First-principles data

When ScCl₃ (space group R3̄) is calculated with HSE06+D3, the theoretical direct band gap is 5.38 eV. When CsOH (space group Cmc2₁) is calculated with rVV10, the cell length a is 4.352 angstrom, the b is 11.421 angstrom and the c is 4.443 angstrom. When Li2SO4·H2O (space group P21) is calculated with PBE0, the electronic dielectric constant is 2.12. When beta-Ge₃N₄ (space group P6₃/m) is calculated with MACE-MPA-0 (a learned potential that was trained on PBE), at its own relaxed structure and not DFT's, the volume is 12.7 Å3/atom. When cubic SiB₆ is calculated with HSE06+D3 (remark: D3 may have made this false), the cell length a is 4.083 angstrom. In experiments on it, a = 4.13 Å (diffraction). When NaI (space group Fm3̄m) is calculated with GGA-PBEsol, the cell length a is 6.417 angstrom. Measurements on NaI (Fm-3m) find a = 6.473 Å. We ran HSE06 hybrid DFT on GaMnFe₂ (space group Fm3̄m) and found that its enthalpy of formation is -0.04 eV atom⁻¹. When VMg₂BiO₆ (space group Pnma) is calculated with revPBE+D3, the electronic dielectric constant is 4.04. When La3Se4 (space group I-43d) is calculated with B3LYP, the total magnetic moment per atom is 0.00 Bohr magnetons per atom. When WCaO₄ (space group I4₁/a) is calculated with DFT-LDA (remark: of the electrons alone, at long wavelengths), the refraction index is 2.02 and the birefringence Δn is 0.0242. Measurements on it find a refractive index of 1.92 (scheelite, at 589 nm, mean index) and a size of the birefringence of 0.016 (scheelite, at 589 nm, natural). We ran HSE06 hybrid DFT on C14 Laves phase Fe₂Ta and found that its volume is 14.1 Å3/atom. When K3CdB5O10 (space group P21/c) (on the r2SCAN structure) is calculated with G0W0@r²SCAN, the theoretical direct band gap is 7.16 eV. We ran revPBE+D3 on delta-MoN (space group P6₃mc) and found that its total magnetic moment per atom is 0.00 Bohr magnetons per atom. We ran B3LYP on VAlTe₂O₈ (space group P2₁/c) and found that its theoretical Eg is 4.65 eV. In the lab, it shows a band gap of 2.9 eV (UV-vis diffuse reflectance). We ran revPBE on cubic NiS₂ and found that its spin contribution to the Ni magnetic moment is 0.80 Bohr magnetons. Measurements on NiS2 (Pa-3) find an ordered moment of 1.205 μB (for Ni, 1.5 K, time-of-flight neutron powder diffraction). We ran optB88-vdW on AlB2-type ZrB2 (space group P6/mmm) and found that its volume is 10.3 Å3/atom. Experimentally, it has a volume of 10.18 Å³/atom (diffraction).